Calculations on CuGaI4 (No. 5) with PBEsol yield a volume of 35.5 Å³/atom. In the lab, CuGaI4 (I-4) shows a volume of 35.91 Å³/atom (diffraction).
With evGW0@r2SCAN, we obtain for BeSiSb2 (No. 122) a calculated Eg^dir of 1.428 eV.
Calculations on WMoGe2Si2 (No. 38) with r2SCAN+SOC yield a volume of 14.2 Å³/atom.
Calculations on NaLuRuH6 (No. 216) (shear strain of +2.25% between the [110] and [001] directions) with r2SCAN yield a lowest optical phonon frequency at Γ (imaginary shown as negative) of 132.8 cm-1, a mean clamped-ion dielectric constant of 4.979 and a direction-averaged n(0) of 2.231.
Calculations on YBiO4 (I41/amd) with PBEsol yield an average electron effective mass of 0.23 m0.
Calculations on K2Cd2SPo2 (No. 12) with PBEsol (remark: doubtful) yield a mean clamped-ion dielectric constant of 7.335 and a direction-averaged n(0) of 2.708.
With Stillinger-Weber (force field), we obtain for Cd5ZnSTe5 (No. 156) a C44 of 19.40 GPa, a Hill-averaged Poisson ratio of 0.298, a longitudinal sound velocity vl (polycrystalline) of 3.661 km s⁻¹, a transverse elastic wave velocity in the polycrystal of 1.964 km s⁻¹ and a Debye temperature from elastic wave velocities of 207.1 K.
Calculations on L12 TiNi3 (No. 221) with SevenNet-0 (machine-learned potential) (remark: without LO-TO splitting) yield a highest-frequency Γ mode without LO–TO splitting of 254 cm-1.
Calculations on CaF2-type CoSi2 with rVV10 yield a volume of 13.0 Å³/atom. In experiments on it, the volume is 12.87 Å³/atom (diffraction).
Calculations on cristobalite-type PNO (No. 24) with r2SCAN yield a lattice parameter along the a axis of 4.441 angstrom, a lattice parameter b of 4.770 angstrom, a unit-cell parameter c of 7.015 angstrom, a theoretical density of 2.726 g/cm³, a mean NN distance of 1.569 angstrom and a shortest center-to-vertex distance in the O coordination polyhedron of 1.592 angstrom.
With PBEsol, we obtain for ZnAlAsS (No. 160) (ε_biax = -3.6% in the (0001) plane) a calculated Eg of 1.06 eV.
With r2SCAN+D3(BJ)-ATM, we obtain for CaNbSbO6 (No. 8) (remark: doubtful) a hole effective mass mh* harmonically averaged over directions of 3.319 m0.